## cubic HgBa₂Ge (110) surface in Fm3̄m
r2SCAN meta-GGA results
electron work function: 2.50 eV

## orthorhombic ordered Hg₀.₅Cd₀.₅Sb in P2₁2₁2₁
r2SCAN+rVV10 results
net spin moment: 0.00 μB per atom

## tetragonal Dy₂LiSi₂ in P4/mbm
GGA-PBEsol results
formation energy from the elements: -0.68 eV atom⁻¹

## trigonal Ta₃Sr₂NaO₉ (011̄1) surface in P3̄c1
r2SCAN meta-GGA results
electron work function: 2.76 eV

## cubic Tl₂Ta₃O₉TeF₃ in P2₁3
HSE06 hybrid DFT results
calculated bandgap: 5.56 eV

## monoclinic Nb₃La₃Sr₂O₁₄ in C2
HSE06 hybrid DFT results
calculated Eg (direct): 4.68 eV

## CsClF2 in R-3m
r2SCAN meta-GGA results
modulus of rigidity (G): 11 GPa
Young's modulus: 28 GPa

## orthorhombic BeZn₂O₃ in Cmc2₁
G0W0 with spin-orbit coupling results
calculated bandgap: 4.66 eV

## tetragonal Sr₂AgHg₂As₃O₁₂ (110) surface in I4₁/acd
r2SCAN meta-GGA results
surface energy per unit area: 0.71 J/m²

## CuO in P42/mmc, temperature: 300
r2SCAN+U results
four-phonon contribution to the total scattering rate of heat-carrying phonons at 300 K (BTE, r2SCAN+U): 9.0 %
Λ50 (r2SCAN+U phonon BTE, 300 K): 83.2 nm
increase in κL for isotopically pure versus natural material at 300 K in r2SCAN+U: 3.0 %

## cubic Ga₂HgO₄ in Fd3̄m
r2SCAN meta-GGA results
average volume per atom: 11.7 A^3/atom

## orthorhombic CoCaO₃ (001) surface in Pnma
r2SCAN meta-GGA results
surface energy per unit area: 0.89 J/m²

## Ni4(SeO3)2ClF3 in Pc
r2SCAN meta-GGA results
average volume per atom: 12.4 A^3/atom

## triclinic CrMgP₂O₇ in P1̄
r2SCAN+U results
remark: the magnetic order is undecided
maximum on-site magnetic moment: 3.11 Bohr magnetons
magnetization: 0.38 T
energy gain of the FM state over the most stable alternative spin configuration: -1 meV per magnetic atom

## hexagonal ZrI₂ in P6₃/mmc, carriers: holes
PBEsol, with HSE06's band energies results
hole mobility along the highest-mobility axis (full matrix elements): 3800 cm² V⁻¹ s⁻¹
mobility of holes parallel to the basal plane: 3800 cm² V⁻¹ s⁻¹
c-axis hole mobility (tetragonal, trigonal or hexagonal crystal): 1900 cm² V⁻¹ s⁻¹
product of the hole mobility and the 3/2 power of the relative DOS effective mass: 2000 cm² V⁻¹ s⁻¹
momentum relaxation time τm for holes: 850 fs
absolute value of the Seebeck coefficient S at p = 10¹⁸ cm⁻³ (p-type, same model): 370 uV/K

## tetragonal Ag₇Y₂O₂Br₇Cl₂ in I4/mmm
r2SCAN meta-GGA results
compression modulus: 42 GPa

## hexagonal KF in P6₃/mmc
r2SCAN meta-GGA results
formation energy from the elements: -2.90 eV atom⁻¹
expt.: KF (Fm-3m): formation enthalpy -567 kJ/mol (298.15 K, National Bureau of Standards evaluated thermochemical data)

## rhombohedral Al₄ZnP₄S in R3m, temperature: 300, grain: 20
Boltzmann equation in PET-MAD, on a structure that the potential relaxed and DFT didn't results
fractional contribution of the wave-like channel to κph at T = 300 K from the BTE using a machine-learning potential (MLP): 0.45 %
four-phonon scattering fraction for heat-carrying phonons at 300 K (BTE, MLIP): 9.6 %
MFP below which phonons contribute 50% of κ_lat at 300 K (ML potential, BTE): 101.3 nm
lattice thermal conductivity along the a axis at 300 K from the Boltzmann transport equation with a machine learning interatomic potential: 34.87 W/m-K
BTE-calculated LTC along the b axis at 300 K using a machine-learning force field (MLFF): 34.87 W/m-K
lattice thermal conductivity κL in the c direction at 300 K from the phonon BTE with a machine learning interatomic potential: 14.49 W/m-K

## cubic NOPF₆ in Pa3̄
BSE on r2SCAN results
linear dichroism at the O 1s absorption edge: 0.00 Mb
E_CBM − E_peak for the first O K-edge XANES peak (BSE): 8.5 eV

## NaRhGeO4 in P4122
HSE06 hybrid DFT results
calculated bandgap: 3.79 eV

## W4Mo3Te6S8 in P-6
DD-r2SCANH with spin-orbit coupling results
calculated bandgap: 1.14 eV

## hexagonal InY₄N₃ in P6₃/mmc
r2SCAN meta-GGA results
resistivity ρ at 300 K: 28.9 μΩ·cm

## Ni2Ge3O8 in R-3m
r2SCAN+U results
theoretical density: 5.48 g/cm^3
energy relative to competing phases: 103 meV atom⁻¹

## K2AsP in P212121, temperature: 300
r2SCAN meta-GGA results
largest eigenvalue of κ_lat (r2SCAN, phonon BTE, T = 300 K): 1.31 W/m-K
isotopically pure average lattice thermal conductivity at 300 K (r2SCAN, BTE): 0.96 W/m-K
4ph scattering rate Γ_4ph normalised by the total rate for heat-carrying modes at 300 K (BTE with r2SCAN force constants): 10.5 %
phonon mean free path at which the normalized cumulative κL reaches 0.5 (BTE with r2SCAN, T = 300 K): 11.0 nm
lattice thermal conductivity along the a axis at 300 K from the Boltzmann transport equation with r2SCAN: 0.75 W/m-K
r2SCAN lattice thermal conductivity κL in the b direction at 300 K from the phonon Boltzmann equation: 1.31 W/m-K